DFT results

| Formula | Symmetry | experiment | Functional | V/N [Å3/atom] |
|---|---|---|---|---|
| Heusler Ni2MnSn | No. 225 | volume 13.91 Å³/atom (diffraction) | DFT-r2SCAN | 13.6 |